DFT results

DFT-PBEsol predicts that Ti4Al2CN (space group P-3m1) (on the lattice of Zr4Al2CN) has a calculated energy gap of 0.00 eV.
PBE0@PBE predicts that Ge3Si3N8 (space group Pm) has a calculated energy gap of 5.28 eV.
TPSS gives TaScNO (space group P-6m2) a calculated energy gap of 0.00 eV.
Measurements on unstrained CuAl (C2/m) find a band gap of 0 eV (metallic, no gap). DFT-PBEsol predicts that CuAl (space group Pm-3m) (on the lattice of RhAl) has a calculated energy gap of 0.00 eV.
PBE+D3(BJ) predicts that Al8P5As3 (space group Pm) (using the Ga8P5As3 cell parameters) has a calculated energy gap of 1.77 eV.
DFT-PBE predicts that Cu3Ni2 (space group C2/m) (-0.75% isotropic strain within the (100) plane) has a calculated energy gap of 0.00 eV.
DFT-PBE predicts that As2S2Te (space group I4_1md) (remark: doubtful: the gap is so narrow that the bands may be crossed or inverted) has a calculated energy gap of 0.14 eV.
Measurements on ZrSe2 (P-3m1) find a band gap of 1.2 eV (1T). GFN1-xTB (tight binding) predicts that ZrSe2 (space group P-3m1) (remark: doubtful: it relaxed to a cell whose proportions differ from the given one's by over 8%) has a calculated energy gap of 0.02 eV.
DFT-PBEsol predicts that L12-ordered PtFe3 has a calculated energy gap of 0.00 eV.
rSCAN gives a 2D slab of CdBr2 a calculated energy gap of 3.92 eV.
MS2 gives LuFeCrO4 (space group R3m) a calculated energy gap of 0.00 eV.
DFT-PBEsol gives a 2D slab of SnSb2Te4 (-1.2% in-plane biaxial strain) a calculated energy gap of 0.62 eV.